{"formula": "Cu2O6Se", "sg": "P-1", "xc": "r2SCAN+rVV10", "volume [Å³ per atom]": 11}
{"formula": "Cd3SnP2S2", "sg": "P3m1", "xc": "r2SCAN+rVV10", "volume [Å³ per atom]": 26}
{"formula": "Al2VO4", "sg": "Imma", "xc": "r2SCAN", "net magnetic moment [μB per atom]": 0.0}
{"formula": "BeCsS3V", "sg": "P63/mmc", "xc": "r2SCAN", "density [g/cm³]": 3.72, "energy above competing phases [meV/atom]": 229, "cohesive energy [eV/atom]": 4.11}
{"formula": "FeGa6La2", "sg": "Fm-3m", "xc": "PBEsol", "formation energy [eV per atom]": -0.6}
{"formula": "Mg2MnN4Ru", "sg": "Imma", "xc": "r2SCAN", "formation energy [eV per atom]": -0.5}
{"formula": "InN4NbW", "sg": "Cc", "xc": "r2SCAN", "formation energy [eV per atom]": -0.6}
{"formula": "O3OsTl", "sg": "R-3", "case": "double counting: following, kelvin: 600", "xc": "r2SCAN+DMFT at 600 K", "magnetic ions' share of the states at the poorer edge of the gap by DMFT, taken as 0 if there is no gap or a wide band sets it [%]": 0.00}
{"formula": "HfMn2Se4", "sg": "P2/m", "xc": "r2SCAN+rVV10", "net magnetic moment [μB per atom]": 0.0}
{"formula": "Cu2FNbO4", "sg": "Pnnm", "xc": "r2SCAN", "formation energy [eV per atom]": -1.8}
{"formula": "CrNaTe2", "sg": "P63mc", "observed": "CrNaTe2 (P-3m1): saturation moment per atom 0.65 μB (single crystal, in a saturating field, 2 K, SQUID magnetometry)", "xc": "r2SCAN", "remark": "the magnetic order is undecided", "net magnetic moment [μB per atom]": 0.8}
{"formula": "IrO5Sr2", "sg": "Pna21", "xc": "HSE06", "computed least direct gap [eV]": 2.07}
{"formula": "Ca2TaCrC2N2", "sg": "P63/mmc", "case": "double counting: fixed, bands: r2scan, kelvin: 600", "xc": "r2SCAN+DMFT at 600 K with a fixed double counting", "magnetic ions' share of the states at the poorer edge of the gap by DMFT, taken as 0 if there is no gap or a wide band sets it [%]": 0.00}
{"formula": "Al3CoFe", "sg": "I4mm", "xc": "r2SCAN", "remark": "the magnetic order is undecided", "net magnetic moment [μB per atom]": 0.0}
{"formula": "Co3In2RhTi2", "sg": "P4/nmm", "xc": "PBEsol", "remark": "the magnetic order is undecided", "largest atomic moment [μB]": 0.80, "magnetisation [T]": 0.21, "size of the spin polarisation at Fermi level [%]": 69, "lead of parallel spins over the best other order [meV per magnetic atom]": 3}
{"formula": "D019 Co3Pt", "case": "u: 6.6, j: 0.84, double counting: fixed, bands: pbesol, kelvin: 573", "xc": "PBEsol+DMFT at 573 K with U = 6.6 eV, J = 0.84 eV and a fixed double counting", "magnetic ions' share of the states at the poorer edge of the gap by DMFT, taken as 0 if there is no gap or a wide band sets it [%]": 0.00}
{"formula": "Ir2MnO5", "sg": "Cc", "xc": "r2SCAN+U", "volume [Å³ per atom]": 11}
{"formula": "CuMnP", "sg": "R-3m", "xc": "r2SCAN", "net magnetic moment [μB per atom]": 0.0}
{"formula": "Na2Mg3Pb2", "sg": "Ibam", "xc": "r2SCAN", "density [g/cm³]": 4.92, "energy above competing phases [meV/atom]": -9, "cohesive energy [eV/atom]": 2.08, "states at Fermi level [per eV per atom]": 0.01}
{"formula": "Hf3Pd4Sn4V", "sg": "P-43m", "case": "double counting: fixed, bands: r2scan, kelvin: 600", "xc": "r2SCAN+DMFT at 600 K with a fixed double counting, paramagnetic", "paramagnet's gap by DMFT [eV]": 0.0, "paramagnet's largest lasting local moment along one axis by DMFT [μB]": 1.65, "largest instantaneous local moment along one axis by DMFT [μB]": 2.45}
{"formula": "CoO4Sn", "sg": "Pbcn", "xc": "r2SCAN+U+rVV10", "formation energy [eV per atom]": -1.4}
{"formula": "lead titanate", "sg": "R-3", "observed": "PbTiO3 (P4mm): volume 12.67 Å³/atom (158 K, diffraction)", "xc": "r2SCAN+U+rVV10", "volume [Å³ per atom]": 15}
{"formula": "Mg2N4SiZn2", "sg": "Pbca", "xc": "r2SCAN", "density [g/cm³]": 4.13, "energy above competing phases [meV/atom]": 58, "cohesive energy [eV/atom]": 4.10}
{"formula": "rocksalt scandium arsenide", "observed": "volume 20.39 Å³/atom (diffraction)", "xc": "MS2", "volume [Å³ per atom]": 20}
{"formula": "O5Sr3Ta", "sg": "P3", "xc": "r2SCAN", "volume [Å³ per atom]": 16}
{"formula": "FeHfMgO6V", "sg": "R3", "xc": "r2SCAN+U", "computed least direct gap [eV]": 1.20}
{"formula": "BiLaS5Sn", "sg": "Pnnm", "xc": "r2SCAN+rVV10", "volume [Å³ per atom]": 23}
{"formula": "Ir2O6Ti", "sg": "Pbcn", "xc": "r2SCAN", "volume [Å³ per atom]": 10}
{"formula": "ordered Ga0.6Al0.4N", "sg": "P21", "xc": "r2SCAN", "volume [Å³ per atom]": 11}
{"formula": "MgO2S", "sg": "P-1", "xc": "r2SCAN+rVV10", "computed band gap [eV]": 1.6}
{"formula": "Cr2In2O7", "sg": "C2/m", "case": "double counting: following, bands: r2scan, kelvin: 600", "xc": "r2SCAN+DMFT at 600 K, paramagnetic", "gap of the paramagnet by DMFT [eV]": 1.3, "paramagnet's largest lasting local moment along one axis by DMFT [μB]": 1.84, "largest instantaneous local moment along one axis by DMFT [μB]": 2.21}
{"formula": "As8Be7Mg5", "sg": "P-42m", "xc": "r2SCAN+rVV10", "net magnetic moment [μB per atom]": 0.0}